According to DFT (r2SCAN), Rb₃K₃MnO₄ (space group P6₃mc) has a net magnetization of 0.00 μB/atom.
At the DFT (LDA) level, FeCo (space group Pm3̄m) (in the FePd lattice) shows a net magnetization of 2.31 μB/atom. As measured, unstrained FeCo (phase not stated) has a saturation moment per atom of 2.4 μB (293 K).
According to LDA (VWN), Nd2CuO4 (space group I4/mmm) has a net magnetization of 0.80 μB/atom.
According to DFT-PBEsol, V2IrNiSi2 (space group R3m) (on the lattice of V2CoNiSi2) has a net magnetization of 0.14 μB/atom.
According to PBE+U, In₆Mn₂PtO₈ (space group Fm3̄m) has a net magnetization of 0.00 μB/atom.
According to PBE+U, BaCdFe4O8 (space group Imm2) has a net magnetization of 0.00 μB/atom.
According to DFT (LDA), CoCuAl (space group F4̄3m) has a net magnetization of 0.17 μB/atom.
According to DFT-PBEsol, spinel FeIn₂S₄ (magnetic moments reversed on every other (001) plane) has a net magnetization of 0.00 μB/atom.
At the DFT-PBE level, Nb₃VSe₈ (space group P3m1) (sheared by +3.38% between the [0001] and [11̄00] axes) shows a net magnetization of 0.08 μB/atom.
According to DFT-PBEsol, MgCuSnGeO₆ (space group R3) has a net magnetization of 0.10 μB/atom.
At the DFT-PBEsol level, TiVMnCo (space group P4mm) shows a net magnetization of 0.18 μB/atom.
According to DFT-PBE, ordered Ta₀.₅Nb₀.₅MoIr₂Si₂ (space group Pm) (biaxial ε∥ = -2.4%, (001) plane) has a net magnetization of 0.06 μB/atom.
According to r2SCAN+D3(BJ), W₂TaReS₈ (space group P6̄m2) (+2% axial strain along [112̄0] at fixed cross-section) has a net magnetization of 0.05 μB/atom.
At the DFT-PBEsol level, Ni₇Ru (space group Im3̄m) (in the Fe₇Ru lattice) shows a net magnetization of 0.60 μB/atom.
At the DFT-PBEsol level, perovskite-type GdRh₃B (-3.6% axial strain along [001] at fixed cross-section) shows a net magnetization of 1.40 μB/atom. When unstrained GdRh3B (cubic perovskite, Pm-3m) is measured, the saturation moment per atom is 1.384 μB (powder, in a saturating field, SQUID magnetometry).
At the optB88-vdW level, Co2Cu2Al (space group Imm2) (-0.5% uniaxial strain along [100]) shows a net magnetization of 0.48 μB/atom.